First-principles data

FeSi-type OsSi (P213)
functional: revPBE
volume: 13.8 A^3/atom
expt.: volume 13.22 Å³/atom (diffraction)